Calculated properties

[DFT (PBEsol)] CaNi2P2 in I4/mmm: mass density = 5.266 g/cc, mean nearest-neighbor separation = 2.399 angstrom, lattice constant a = 3.866 angstrom, lattice parameter c = 9.259 angstrom, average distance from the P site to its 5 nearest neighbors = 2.265 angstrom [measured: a = 3.916, c = 9.363 Å]
[DFT (PBEsol)] RbLi2CuS2 in P-6m2: mass density = 3.226 g/cc, mean nearest-neighbor separation = 2.760 angstrom, lattice constant a = 4.705 angstrom, lattice parameter c = 6.097 angstrom, average distance from the Rb site to its 3 nearest neighbors = 2.716 angstrom
[DFT (PBE)] CdMg2O3 in Immm: mass density = 5.214 g/cc, mean nearest-neighbor separation = 2.134 angstrom, lattice constant a = 3.118 angstrom, lattice constant b = 4.502 angstrom, lattice parameter c = 9.484 angstrom, average distance from the Cd site to its 6 nearest neighbors = 2.321 angstrom
[DFT (PBE)] CrNTi in Cmmm: mass density = 5.715 g/cc, mean nearest-neighbor separation = 1.973 angstrom, lattice constant a = 6.401 angstrom, lattice constant b = 7.099 angstrom, lattice parameter c = 2.913 angstrom, average distance from the Cr site to its 3 nearest neighbors = 1.933 angstrom
[DFT (PBEsol)] C4HfNb3 in Pmmn: mass density = 9.318 g/cc, mean nearest-neighbor separation = 2.225 angstrom, lattice constant a = 3.139 angstrom, lattice constant b = 5.269 angstrom, lattice parameter c = 10.89 angstrom, average distance from the C site to its 12 nearest neighbors = 2.595 angstrom
[DFT (PBEsol)] FeCuBC in Amm2 (remark: not the ground state): mass density = 7.339 g/cc, mean nearest-neighbor separation = 1.833 angstrom, lattice constant a = 2.667 angstrom, lattice constant b = 3.254 angstrom, lattice parameter c = 7.415 angstrom, average distance from the Fe site to its 7 nearest neighbors = 2.184 angstrom
[DFT (PBEsol)] CoTa in P-6m2: mass density = 14.10 g/cc, mean nearest-neighbor separation = 2.620 angstrom, lattice constant a = 2.818 angstrom, lattice parameter c = 4.107 angstrom, average distance from the Ta site to its 6 nearest neighbors = 2.620 angstrom
[DFT (PBE)] Al7RhTi4 in Pmmm: mass density = 4.263 g/cc, mean nearest-neighbor separation = 2.756 angstrom, lattice constant a = 3.899 angstrom, lattice constant b = 3.988 angstrom, lattice parameter c = 12.11 angstrom, average distance from the Rh site to its 12 nearest neighbors = 2.776 angstrom
[DFT (PBEsol)] AlN6Y5 in P31m: mass density = 4.886 g/cc, mean nearest-neighbor separation = 2.123 angstrom, lattice constant a = 6.629 angstrom, lattice parameter c = 4.962 angstrom, average distance from the Y site to its 4 nearest neighbors = 2.289 angstrom
[DFT (r2SCAN)] AgSTl in Pnma: mass density = 7.838 g/cc, mean nearest-neighbor separation = 2.723 angstrom, lattice constant a = 9.211 angstrom, lattice constant b = 4.400 angstrom, lattice parameter c = 7.199 angstrom, average distance from the S site to its 4 nearest neighbors = 2.671 angstrom
[DFT (PBE)] InLi7O4 in C2/m: mass density = 2.385 g/cc, mean nearest-neighbor separation = 1.866 angstrom, lattice constant a = 7.063 angstrom, lattice constant b = 5.979 angstrom, lattice parameter c = 7.497 angstrom, interaxial angle β in the conventional cell = 90.62 degrees
[DFT (PBE)] HfO6Sr2Zr in P4/mmm: mass density = 6.254 g/cc, mean nearest-neighbor separation = 2.246 angstrom, lattice constant a = 5.879 angstrom, lattice parameter c = 4.156 angstrom, average distance from the Sr site to its 12 nearest neighbors = 2.939 angstrom
[DFT (PBEsol)] Ta3Sn in P63/mmc: mass density = 14.90 g/cc, mean nearest-neighbor separation = 2.845 angstrom, lattice constant a = 5.896 angstrom, lattice parameter c = 4.898 angstrom, average distance from the Ta site to its 12 nearest neighbors = 2.958 angstrom
[DFT (PBEsol)] A-type scandium sesquioxide: mass density = 4.215 g/cc, mean nearest-neighbor separation = 2.097 angstrom, lattice constant a = 3.362 angstrom, lattice parameter c = 5.550 angstrom, shortest Sc nearest-neighbor distance = 2.025 angstrom [measured: Sc2O3 (Ia-3): density = 3.864 g/cm³ (powder, given as specific gravity)]
[DFT (PBEsol)] AuCuPd4Sn2 in Amm2: mass density = 12.11 g/cc, mean nearest-neighbor separation = 2.742 angstrom, lattice constant a = 4.613 angstrom, lattice constant b = 5.730 angstrom, lattice parameter c = 9.585 angstrom, average distance from the Pd site to its 12 nearest neighbors = 2.822 angstrom
[PBE+D3(BJ)] Ti2SSe3 in P3m1: mass density = 4.943 g/cc, mean nearest-neighbor separation = 2.514 angstrom, lattice constant a = 3.414 angstrom, lattice parameter c = 12.14 angstrom, average distance from the Ti site to its 6 nearest neighbors = 2.528 angstrom
[DFT (PBE)] CoInNi in P63/mmc: mass density = 9.105 g/cc, mean nearest-neighbor separation = 2.537 angstrom, lattice constant a = 4.348 angstrom, lattice parameter c = 5.178 angstrom, average distance from the Co site to its 11 nearest neighbors = 2.696 angstrom
[DFT (PBEsol)] GeSi5C6 in P3m1: mass density = 3.722 g/cc, mean nearest-neighbor separation = 1.892 angstrom, lattice constant a = 3.105 angstrom, lattice parameter c = 15.24 angstrom, average distance from the Ge site to its 4 nearest neighbors = 1.942 angstrom
[DFT (PBEsol)] MoSi in P213: mass density = 7.273 g/cc, mean nearest-neighbor separation = 2.427 angstrom, lattice constant a = 4.838 angstrom, average distance from the Mo site to its 13 nearest neighbors = 2.768 angstrom
[DFT (PBE)] GeNi3RuSi3 in Pm: mass density = 6.952 g/cc, mean nearest-neighbor separation = 2.340 angstrom, lattice constant a = 5.509 angstrom, lattice constant b = 3.102 angstrom, lattice parameter c = 6.066 angstrom, interaxial angle β in the conventional cell = 90.09 degrees
[DFT (PBEsol)] Al7As2N2P3 in Cm: mass density = 3.123 g/cc, mean nearest-neighbor separation = 2.172 angstrom, lattice constant a = 12.16 angstrom, lattice constant b = 3.689 angstrom, lattice parameter c = 10.93 angstrom, interaxial angle β in the conventional cell = 94.08 degrees
[DFT (PBE)] calcium difluoride (CaF2) in P4/mmm: mass density = 3.054 g/cc, mean nearest-neighbor separation = 2.407 angstrom, lattice constant a = 3.748 angstrom, lattice parameter c = 3.022 angstrom, shortest Ca nearest-neighbor distance = 2.407 angstrom [measured: CaF2 (CaF2 type, Fm-3m): density = 3.18 g/cm³]
[DFT (PBEsol)] Ba2O9Pb3Sr in Pm: mass density = 8.000 g/cc, mean nearest-neighbor separation = 2.260 angstrom, lattice constant a = 4.296 angstrom, lattice constant b = 4.264 angstrom, lattice parameter c = 12.78 angstrom, interaxial angle β in the conventional cell = 90.74 degrees
[DFT (PBEsol)] hafnium(IV) carbide (HfC) in P63mc: mass density = 11.11 g/cc, mean nearest-neighbor separation = 2.177 angstrom, lattice constant a = 3.773 angstrom, lattice parameter c = 9.243 angstrom, average distance from the Hf site to its 4 nearest neighbors = 2.201 angstrom [measured: HfC (fcc, Fm-3m): density = 12.3 g/cm³]
[DFT (r2SCAN)] MgAl2 in Cmcm: mass density = 2.434 g/cc, mean nearest-neighbor separation = 2.888 angstrom, lattice constant a = 4.150 angstrom, lattice constant b = 12.48 angstrom, lattice parameter c = 4.125 angstrom
[DFT (PBE)] GaPb4 in I4/mmm: mass density = 10.14 g/cc, mean nearest-neighbor separation = 3.366 angstrom, lattice constant a = 3.539 angstrom, lattice parameter c = 23.50 angstrom, average distance from the Ga site to its 8 nearest neighbors = 3.250 angstrom
[DFT (PBEsol)] BiKO6Sn2 in P4/mmm: mass density = 7.294 g/cc, mean nearest-neighbor separation = 2.176 angstrom, lattice constant a = 4.045 angstrom, lattice parameter c = 8.090 angstrom, average distance from the Sn site to its 6 nearest neighbors = 2.036 angstrom
[DFT (PBE)] CdZnS2 in P3m1: mass density = 4.355 g/cc, mean nearest-neighbor separation = 2.412 angstrom, lattice constant a = 4.008 angstrom, lattice parameter c = 6.630 angstrom, shortest Cd nearest-neighbor distance = 2.523 angstrom
[DFT (PBEsol)] aluminum orthoniobate (AlNbO4) in P-4m2: mass density = 5.219 g/cc, mean nearest-neighbor separation = 1.902 angstrom, lattice constant a = 3.379 angstrom, lattice parameter c = 5.126 angstrom, average distance from the Al site to its 4 nearest neighbors = 1.903 angstrom
[DFT (PBEsol)] BaFeH6Mg in F-43m: mass density = 3.927 g/cc, mean nearest-neighbor separation = 1.809 angstrom, lattice constant a = 7.231 angstrom, average distance from the Mg site to its 12 nearest neighbors = 2.566 angstrom
[DFT (PBEsol)] CLi6S in P-6m2, +1.5% biaxial strain parallel to (0001): mass density = 1.413 g/cc, out-of-plane strain normal to (0001) = -0.158 %
[DFT (PBE)] Al2LaO6Y in P-3m1: mass density = 4.876 g/cc, mean nearest-neighbor separation = 1.959 angstrom, lattice constant a = 3.608 angstrom, lattice parameter c = 11.41 angstrom, average distance from the Y site to its 6 nearest neighbors = 2.297 angstrom